{"compound": "stishovite (silica)", "space_group": "P4_2/mnm", "observed": "optical gap = 8.75 eV (single crystal, 290 K, optical absorption threshold)", "method": "HSE06@PBE", "calculated band gap Eg [eV]": 7.52}
{"compound": "RuRhO4", "space_group": "P2_1/c", "system": "As_O center (next to 2 Rh and 1 Ru), doped with 12.5% arsenic", "method": "optB88-vdW", "electronic density of states near the Fermi level (within about 0.4 eV) [states/eV per atom]": 0.528}
{"compound": "MnP-type tungsten phosphide", "system": "(100) slab, t_film = 5.8 Å", "method": "GGA-PBE", "work function [eV]": 5.04}
{"compound": "Hg2Zn3S4Se", "space_group": "R3m", "system": "(11-20) surface, 7.9 Å film", "method": "PBE+D3(BJ)", "ionization potential [eV]": 5.91}
{"compound": "Ga5As4Sb", "space_group": "Cm", "system": "(010) slab, t_film = 8.3 Å", "method": "r2SCAN meta-GGA", "ionization potential [eV]": 5.14}
{"compound": "TaNbB2", "space_group": "Amm2", "method": "PET-OMAD-S (machine-learned potential)", "min. optical phonon freq. at Γ (imag. as negative) [cm⁻¹]": 184.3}
{"compound": "InGaSe2", "space_group": "P63mc", "system": "sheet, 3 layers", "method": "HSE06@PBE", "remark": "doubtful", "conduction band minimum below the vacuum level [eV]": 4.61}
{"compound": "C15 ZrMo2", "system": "Nb_Mo center, doped with 25% niobium", "method": "revTPSS", "electronic density of states near the Fermi level (within about 0.4 eV) [states/eV per atom]": 0.771}